Calculations on ordered Sn$_{0.5}$Si$_{0.5}$C (space group No. 156) with HSE06 yield a calculated maximum bandgap in the neighbourhood of the Fermi energy of 1.855 eV and a calculated gap between the highest occupied and lowest unoccupied levels of 1.855 eV.

With GW (G0W0 from PBEsol), we obtain for AlAs (aluminium arsenide) a calculated energy band gap of 1.92 eV. In experiments on AlAs (F-43m), the band gap is 2.1 eV (zinc blende, photoresponse of surface barrier contact).